Simulation summary

crystal	space group	case	measured	method	remark	result
Al7As4Sb3	R3	+1.6% uniaxial strain along [0001]	-	MACE-MPA-0 (machine-learned potential)	-	energy relative to the unstrained cell 2.033 meV/atom; uniaxial stress, positive in tension 1.567 GPa
Mg3CdZn2S6	Cm	-	-	r2SCAN+rVV10	doubtful: it includes the strain energy of another functional's geometry	formation energy -1.31 eV per atom
Cd$_{4}$HgTe$_{2}$Se$_{3}$	#8	+3% biaxial strain in the (100) plane, other dimensions held	-	mBEEF	doubtful: the gap is so narrow that the bands may be crossed or inverted	calculated band gap 0.09 eV
InAl$_{3}$BP$_{5}$	#160	-	-	hybrid DFT (HSE06)	-	calculated band gap 1.08 eV
RbNdO$_{2}$	#166	-	-	PBEsol+SOC	-	magnetic moment 0.74 μB per atom
Pb2ZnS2Se	Cmc21	-1.5% biaxial strain in the (001) plane	-	GW (G0W0@r2SCAN)	-	calculated smallest direct gap 2.150 eV
Ag2Sn2SiGeSe8	C2	-3% biaxial strain in the (010) plane	-	hybrid DFT (HSE06)	-	density of states within about 0.4 eV of the Fermi level 0.352 states/eV per atom
AgIn	#99	started as Cmm2	-	PET-OMAD-S (machine-learned potential)	-	volume 20.1 Å³ per atom
Al$_{6}$N$_{5}$As	#146	-0.5% biaxial strain in the (0001) plane	-	hybrid DFT (HSE06)	-	strain normal to the (0001) plane 0.268 %
lead orthogermanate	#139	at 16 GPa	-	hybrid DFT (HSE06)	-	lattice constant a 3.727 Å; lattice constant c 12.35 Å; density 10.66 g/cm³; mean distance to the nearest neighbour 2.037 Å; mean distance from the Pb site to its first shell of neighbours 2.475 Å
NpSbTe	#129	-	-	DFT (PBEsol)	-	bulk modulus 70 GPa
Mg$_{2}$PN$_{3}$	#36	-1.2% biaxial strain in the (100) plane	unstrained Mg2PN3 (Cmc21): band gap 5.0 eV (powder, diffuse reflectance)	hybrid DFT (HSE06)	-	calculated band gap 5.24 eV
Ca4AgAuO6	Cmcm	at 20 GPa	-	DFT (r2SCAN)	-	volume 11.9 Å³ per atom
YNiSb	#216	-0.8% biaxial strain in the (001) plane	-	DFT (r2SCAN)	doubtful	electron effective mass 0.76 electron masses
YGaN$_{2}$	#166	-	-	hybrid DFT (HSE06)	-	electron effective mass 0.40 electron masses
Cu$_{2}$BiSbS$_{2}$F$_{4}$	#38	-	-	DFT (PBEsol)	-	electron effective mass 0.44 electron masses